Cu2ZnCl4 (space group P-42m) | r2SCAN | hole mass (harmonic mean over directions) 2.043 m_e
Al₄CO₄ (space group Cmc2₁, orthorhombic), uniaxial strain ε = +2.25% along [001] | PBEsol | energy relative to the unstrained cell 3.010 meV/atom | uniaxial stress, positive in tension 3.505 GPa
AuIn₂ (space group R3̄m, rhombohedral) | PBEsol | lowest optical phonon at the zone centre (negative if imaginary) 67.91 cm⁻¹
Lu₂Sc₂N₂O₃ (space group Cm, monoclinic) | r2SCAN | mean electronic relative permittivity 5.221 | long-wavelength refractive index (mean over directions) 2.285
SiP (space group P3̄m1, trigonal), +1% (0001) biaxial strain | LDA | volume 19.0 Å³ per atom; vs lab value: unstrained SiP (Cmc21): volume = 20.64 Å³/atom (293 K, diffraction)
ordered Al₀.₇₅Ga₀.₂₅P₀.₅As₀.₂₅Sb₀.₂₅ (space group Pmm2, orthorhombic) | PET-MAD-S 1.6+D3(BJ) (machine-learned potential) | bulk modulus 69 GPa
ordered Mg₀.₂₅Hg₀.₁₂₅Zn₀.₆₂₅Se (space group P3m1, trigonal), uniaxial strain ε = +1.5% along [112̄0] | PBEsol (remark: without LO-TO splitting) | highest zone-center phonon 329 cm⁻¹
MgCdZnS3 (space group Cm) | r²SCAN+D3(BJ) | formation energy -1.19 eV per atom
Sr₂LaTaO₆ (space group R3̄, rhombohedral), constrained to the Ca₂LaTaO₆ lattice | CAM-B3LYP | theoretical smallest direct gap 8.884 eV
SrCaMgTeO6 (space group Cm) | r2SCAN | mean electronic relative permittivity 3.459 | long-wavelength refractive index (mean over directions) 1.860
TaVCN (space group Imm2) | LDA+SOC (remark: doubtful: it includes the strain energy of another functional's geometry) | formation energy -0.82 eV per atom
Be₄ZnS₅ (space group R3m, rhombohedral) | r2SCAN | electron effective mass 0.38 electron masses
Pt2Ag (space group I4/mmm) | r2SCAN | phonon-limited resistivity at 300 K 17.2 μΩ cm
NaSbSe₂ (space group R3m, rhombohedral) | HSE06 | theoretical band gap 0.91 eV; vs lab value: NaSbSe2 (Fm-3m): band gap = 1.3 eV (298 K, approximate)
PtRh₃ (space group Pmm2, orthorhombic) | LDA | formation energy 0.05 eV per atom
ordered SrAgSi₀.₅Ge₀.₅ (space group P4mm, tetragonal) | mBEEF | density of states within about 0.2 eV of the Fermi level 0.534 states/eV per atom
KInO₂ (space group P6₃/mmc, hexagonal) | r²SCAN+D3(BJ)-ATM | static dielectric constant 9.3
Cu2AlBS4 (space group I-4) | PBEsol+D3 (remark: doubtful: it includes the strain energy of another functional's geometry) | formation energy -0.69 eV per atom
Fe₂Co₃Pd (space group P4mm, tetragonal) | PBEsol | density of states within about 0.2 eV of the Fermi level 0.903 states/eV per atom | spin polarisation near the Fermi level -67.74 % | shear modulus (Hill average) 82.38 GPa | Young's modulus (Hill average) 218.9 GPa | elastic constant C11 304.9 GPa | elastic constant C12 139.3 GPa
NbNiAs (space group P6̄2m, hexagonal) | HSE06 | density of states within about 0.2 eV of the Fermi level 0.418 states/eV per atom
RhSn₂ (space group Fm3̄m, cubic), -1% (001) biaxial strain | N12 (remark: without LO-TO splitting) | highest zone-center phonon 169 cm⁻¹
Cd2Hg4STe5 (space group P3m1) | PET-MAD-S 1.6 (machine-learned potential) | volume 33.8 Å³ per atom
LaCoZn (space group P6̄m2, hexagonal) | PBEsol | density of states within about 0.2 eV of the Fermi level 0.790 states/eV per atom | mean Fermi velocity 2.885 10⁵ m/s
ordered SnS₁.₅Te₀.₂₅Se₀.₂₅ (space group Pm, monoclinic) | r²SCAN+D3(BJ) | volume 24.9 Å³ per atom